Simulation summary

MgZn₅O₆ [R3]; PBE; cell volume per atom 12.4 Å³/atom
Pb₂ZrSnO₆ [Amm2]; SevenNet-l3i5 (machine-learned potential); ΔE_f -1.90 eV per atom
spinel CuRh₂S₄; PBE (remark: doubtful); cell volume per atom 17.3 Å³/atom; vs measured: volume 16.76 Å³/atom (diffraction)
KFeCl₃ [Pnma], -0.75% biaxial strain in the (010) plane; MACE-MPA-0 (machine-learned potential); cell volume per atom 24.9 Å³/atom; vs measured: unstrained KFeCl3 (Pnma): volume 23.71 Å³/atom (diffraction)
ordered W₀.₇₅Mo₀.₂₅Te₂ [Pmm2]; PBE (remark: doubtful: it includes the strain energy of another functional's geometry); ΔE_f -0.05 eV per atom
ordered ZnS₀.₂Se₀.₆Te₀.₂ [Imm2], +1.6% biaxial strain in the (001) plane; RPBE; cell volume per atom 26.3 Å³/atom
Si₈C₇Ge [Pm], +0.5% biaxial strain in the (001) plane; PET-OMAD-S (machine-learned potential); E(ε) − E(0) 0.862 meV/atom; mean in-plane normal stress in the tension-positive convention 2.315 GPa
zircon-type BTaO₄; PBEsol; length of lattice vector a 6.221 Å; length of lattice vector c 5.491 Å; theoretical density 7.993 g/cm³; mean nearest-neighbour (NN) spacing 1.567 Å; vs measured: a = 6.213, c = 5.486 Å (zircon type), density 7.86 g/cm³ (behierite)
ordered W₀.₂₅Mo₀.₇₅S₀.₂₅Se₁.₇₅, two-dimensional crystal, +2% biaxial strain in its plane; LAK (remark: doubtful); VBM depth below vacuum 5.64 eV
Sn2TeSe [Pmc21], on the lattice of Ge2TeSe; rev-vdW-DF2; D(E) averaged from about 0.4 eV below to about 0.4 eV above E_F 0.135 states/eV per atom
6H-SiC [P63mc], +3% uniaxial strain along [0001]; Tersoff (force field); cell volume per atom 10.6 Å³/atom; vs measured: unstrained SiC (6-layer polytype, P63mc): volume 10.36 Å³/atom (diffraction)
Nb [Im-3m]; WC; B_0 182 GPa; vs measured: bulk modulus 170 GPa (polycrystal, 293 K)
MnSnCl6 [R3], +1% biaxial strain in the (0001) plane; BLYP; largest single-site spin moment (m_max) 4.319 μB
HfSe₂ [Pca2₁]; PBE+D3(BJ); ΔE_f -1.18 eV per atom
MgCdPbGeO₆ [R3]; revPBE (remark: doubtful: it includes the strain energy of another functional's geometry); ΔE_f -1.29 eV per atom
ordered Cs₀.₅Rb₀.₅H [P4/mmm]; TPSS; conduction-band effective mass 0.51 m_0
ordered TiGa₀.₅Al₀.₅ [Pmmm], -2% biaxial strain in the (001) plane; PET-OMAD-S (machine-learned potential); cell volume per atom 15.1 Å³/atom
β-AlCo; r2SCAN; D(E) averaged from about 0.2 eV below to about 0.2 eV above E_F 0.360 states/eV per atom; mean Fermi speed 3.275 10⁵ m/s
ordered SnGe₀.₅Si₁.₅N₄ [Pm]; PBEsol; length of lattice vector a 8.031 Å; lattice parameter b 3.087 Å; length of lattice vector c 8.106 Å; theoretical density 4.762 g/cm³; mean nearest-neighbour (NN) spacing 1.790 Å; lattice parameter β (conventional cell) 118.5 °
W2Mo2S7Se [Pm]; LDA (remark: doubtful: it includes the strain energy of another functional's geometry); ΔE_f -1.02 eV per atom
Ba₃Ti₂SnO₉ [Cmmm], +2% biaxial strain in the (001) plane; MACE-MPA-0 (machine-learned potential); cell volume per atom 13.9 Å³/atom
Ir₆Pt [R3̄m]; GFN1-xTB (tight binding); cell volume per atom 15.6 Å³/atom
Al7P3As2Sb2 [R3m]; SevenNet-0 (machine-learned potential); ΔE_f -0.43 eV per atom
Pb₂CGe [P3m1]; LDA; cell volume per atom 24.4 Å³/atom
WSe2, sheet; r2SCAN; electron affinity (EA) 3.69 eV
Ge2SnTiO6 [P4/mmm]; PBE; theoretical density 5.434 g/cm³; mean nearest-neighbour (NN) spacing 2.123 Å; length of lattice vector a 5.597 Å; length of lattice vector c 3.979 Å; average distance from the Ge site to its 12 nearest neighbors 2.804 Å
PdTi₃Ge₂Si₂ [Pm]; PBE; D(E) averaged from about 0.2 eV below to about 0.2 eV above E_F 0.701 states/eV per atom
ordered YTa₀.₅Nb₀.₅O₄ [P4̄m2], -1.5% biaxial strain in the (100) plane, other dimensions held; PET-MAD-S 1.6 (machine-learned potential); E(ε) − E(0) 8.444 meV/atom; mean in-plane normal stress in the tension-positive convention -6.305 GPa
HfTi3Si4 [Pm], -0.75% biaxial strain in the (001) plane; PBE; D(E) averaged from about 0.2 eV below to about 0.2 eV above E_F 0.305 states/eV per atom; E(ε) − E(0) 1.661 meV/atom; mean in-plane normal stress in the tension-positive convention -2.102 GPa
Ba₂BiNbO₆ [Amm2]; r2SCAN; length of lattice vector a 8.287 Å; lattice parameter b 6.344 Å; length of lattice vector c 6.434 Å; theoretical density 6.602 g/cm³; mean nearest-neighbour (NN) spacing 2.143 Å
TiWNi₃Al₃ [R3m]; PBEsol; D(E) averaged from about 0.2 eV below to about 0.2 eV above E_F 0.469 states/eV per atom
ordered Ga₀.₂₅Al₀.₇₅N [P4̄3m]; LDA (remark: doubtful: the result may have an error that comes from the set-up or the analysis); conduction-band effective mass 0.44 m_0